r2SCAN meta-GGA gives ordered Ba0.25Ca0.75S (P4/mmm) (using the BaSr3S4 cell parameters) a modulus of rigidity (Hill average) of 26.55 GPa, a VRH-averaged elastic modulus E of 62.29 GPa, an elastic constant C11 of 70.23 GPa, an elastic constant C12 of 15.75 GPa and an elastic constant C13 of 14.20 GPa. DFT (PBEsol) gives Co2AgCu (R-3m) (FM configuration) a computed band-gap energy of 0.00 eV. Experimentally, Ba2InSbO6 (tetragonal) has a density of 7.33 g/cm³. r2SCAN meta-GGA gives Ba2InSbO6 (P4/mmm) a crystal density of 6.965 g/cm^3, a mean nearest-neighbour (NN) spacing of 2.186 Å, a lattice constant a of 4.143 Å, a c of 8.435 Å and an average nearest-neighbor distance at the 4-coordinate In site of 2.071 Å. PET-MAD-S 1.6 (machine-learned potential) predicts that ordered NbSn1.5Ge0.5 (Fdd2) (+2.4% uniaxial deformation along [001]) has a strain energy per atom of 2.762 meV/atom and an applied uniaxial stress (σ > 0 for tension) of 2.224 GPa. PET-OMat-S (machine-learned potential) gives Mn7Ga2O6 (C2/m) a modulus of rigidity (Hill average) of 20.29 GPa, a VRH-averaged elastic modulus E of 53.98 GPa, a Poisson's ratio (Voigt–Reuss–Hill average) of 0.330, a polycrystalline longitudinal sound velocity of 4.165 km s⁻¹, a S-wave velocity of the polycrystalline material of 2.098 km s⁻¹ and a Debye temperature from elastic constants of 284.7 K. r2SCAN-L gives MnRh2Ga (Fm-3m) (FM configuration) a magnetic moment of 1.07 μ_B/atom. DFT (PBEsol) predicts that Rh5CoAl6 (Cmmm) has a ΔE_f of -1.00 eV/atom. HSE06+BSE gives Mg2ZrTiO6 (R3) a median of the energy distribution of optical transitions of 7.872 eV. HSE06 hybrid DFT gives SrCa2PbTe4 (P2/m) a computed band-gap energy of 2.71 eV. BEEF-vdW predicts that In5SnSb2AsTe (P1) (ε_biax = +1% in the (001) plane) has a volume of 37.0 A^3/atom. DFT (PBEsol) gives YRu4Si6 (I-42m) a volume of 15.9 A^3/atom. DFT-LDA gives WRuNi2 (I4/mmm) (remark: doubtful: it includes the strain energy of another functional's geometry) a ΔE_f of -0.04 eV/atom. r2SCAN meta-GGA gives Al5CoPd3Pt (Pmm2) a crystal density of 8.562 g/cm^3, a mean nearest-neighbour (NN) spacing of 2.594 Å, a lattice constant a of 2.999 Å, a cell parameter along the b axis of 3.014 Å, a c of 15.20 Å and an average nearest-neighbor distance at the 12-coordinate Al site of 2.733 Å. GFN1-xTB (tight binding) predicts that ZnRh7 (Fm-3m) has a bulk modulus of 170 GPa. As measured, unstrained Mn3N2 (I4/mmm) has an ordered moment of 3.4 μB (for Mn, 11 K, neutron powder diffraction). r2SCAN meta-GGA gives Mn3N2 (I4/mmm) (+3% uniaxial strain along [001], other dimensions held) (remark: not the ground state) an average DOS within approximately ±0.2 eV of the Fermi level of 0.423 states/eV per atom, a DOS spin polarization near E_F of -12.78 % and a largest local magnetic moment (spin contribution) of 3.247 μB. HSE06 hybrid DFT predicts that full-Heusler Cu2MnSn (FM configuration) has a computed band-gap energy of 0.00 eV.